{"compound": "Ta₇NbN₄", "space_group": "#156", "system": "neutral Ta vacancy defect (VTa) (site 5 of 7), 48-atom cell", "method": "r2SCAN+SOC", "electronic density of states near the Fermi level (within about 0.4 eV) [states/eV per atom]": 0.414}
{"compound": "CsLu2Br7", "space_group": "Cmmm", "method": "r2SCAN", "E_f [eV atom⁻¹]": -2.2}
{"compound": "Cs₂NaTiCl₆(110) surface", "space_group": "#225", "system": "14.6 Å film", "method": "r2SCAN", "maximum atom-resolved spin moment [μ_B]": 0.879}
{"compound": "Ag₈P(100) surface", "space_group": "#139", "system": "8.6 Å film", "method": "HSE06", "electronic density of states near the Fermi level (within about 0.2 eV) [states/eV per atom]": 0.251}
{"compound": "Ca₂Sn₂SeS₃", "space_group": "#139", "method": "WC", "energy of mixing ΔE_mix (reference states: CaSnS₂ and CaSnSe₂, both in space group P4/mmm) [meV/atom]": 4.079}
{"compound": "Al2BAs3", "space_group": "I-4m2", "system": "Zn substituting for B, 1 in 5", "method": "PBEsol", "substitution energy [eV]": -1.4}
{"compound": "NbSnS₂Se₂", "space_group": "#12", "method": "HSE06+D3(BJ)", "remark": "doubtful: it includes the strain energy of another functional's geometry", "E_f [eV atom⁻¹]": -0.7}
{"compound": "Mg₂SiO₄ (dimagnesium silicate)", "space_group": "#164", "method": "LDA", "atomic volume [Å^3/atom]": 10, "experiment": "Mg2SiO4 (Pnma): volume = 10.31 Å³/atom (77 K, diffraction)"}